{"formula": "As₂Mg₂Zn", "sg": "P3m1, #156", "xc": "HSEsol", "calculated band gap [eV]": 1.03}
{"formula": "BrSbSr₂", "sg": "R3̄m, #166", "xc": "HSE06", "calculated band gap [eV]": 1.65}
{"formula": "CdHgMg₄S₂SeTe₃", "sg": "Cm, #8", "case": "(1,1) superlattice", "xc": "r2SCAN", "harmonic mean of the directional hole effective masses [m_e]": 0.322}
{"formula": "SnPbO2", "sg": "Pm", "case": "1 + 1 superlattice", "xc": "r²SCAN+rVV10", "V/N [Å^3/atom]": 18.4}
{"formula": "GeNdPt₂Si", "sg": "I4mm, #107", "case": "(1,1) superlattice", "xc": "PBEsol+SOC", "N(E) within ~0.4 eV of EF [states/eV per atom]": 1.712, "max. atomic spin moment ms [μ_B]": 2.997, "largest single-atom μ_orb (magnitude) [μ_B]": 2.248}
{"formula": "HfZrCuAgSn4", "sg": "Pm", "case": "2 + 2 superlattice", "xc": "r2SCAN", "D_calc [g/cm^3]": 9.196, "average distance from each atom to its closest neighbor [Å]": 2.838, "a [Å]": 8.339, "unit-cell edge length b [Å]": 4.159, "length of lattice vector c [Å]": 9.536, "∠(a, c) of the conventional cell [°]": 90.20}
{"formula": "Li2LaBiSe4", "sg": "P2/m", "xc": "PET-OMat-S (machine-learned potential)", "E_f [eV per atom]": -1.22}
{"formula": "ZrTiNb4Cd2", "sg": "P-4m2", "case": "1 + 1 superlattice", "xc": "HSE06", "E_f [eV per atom]": 0.15}
{"formula": "tetragonal BaTiO3", "sg": "P4mm", "xc": "PBEsol", "V/N [Å^3/atom]": 12.8, "experiment": "volume 12.86 Å³/atom (diffraction)"}
{"formula": "Mn₂ReTa₄W", "sg": "Pmm2, #25", "xc": "r2SCAN", "a [Å]": 3.129, "unit-cell edge length b [Å]": 4.444, "length of lattice vector c [Å]": 8.856, "D_calc [g/cm^3]": 16.23, "average distance from each atom to its closest neighbor [Å]": 2.660, "Mn–neighbour distance averaged over the 8 closest atoms [Å]": 2.686}
{"formula": "C₂Cr₂GaSnV₂", "sg": "P3̄m1, #164", "case": "(2,2) superlattice", "xc": "MS-B86bl", "N(E) within ~0.4 eV of EF [states/eV per atom]": 0.608, "near-EF spin polarization [%]": 2.64, "max. atomic spin moment ms [μ_B]": 2.170}
{"formula": "In₃Ni₄Sn₃", "sg": "P2/m, #10", "case": "(1,1) superlattice", "xc": "HSE06", "E_f [eV per atom]": -0.20}
{"formula": "GeIr₂Sn", "sg": "P6̄m2, #187", "case": "(1,1) superlattice", "xc": "revTPSS", "power reflection coefficient at 589 nm [%]": 63.33, "refractive index at a wavelength of 589 nm": 1.998, "589 nm extinction coefficient": 3.578, "refractive index at a wavelength of 193 nm": 1.784, "193 nm extinction coefficient": 2.683}
{"formula": "Al₂GeMn", "sg": "P6₃/mmc, #194", "xc": "PBEsol", "E_f [eV per atom]": -0.19}
{"formula": "Cu₂InSn", "sg": "P6̄m2, #187", "case": "(3,3) superlattice", "xc": "optPBE-vdW", "N(E) within ~0.4 eV of EF [states/eV per atom]": 0.373}
{"formula": "GeMg₂O₆Sn", "sg": "C2/m, #12", "case": "(1,1) superlattice", "xc": "r2SCAN", "Ge–neighbour distance averaged over the 6 closest atoms [Å]": 1.929, "Sn–neighbour distance averaged over the 6 closest atoms [Å]": 2.064}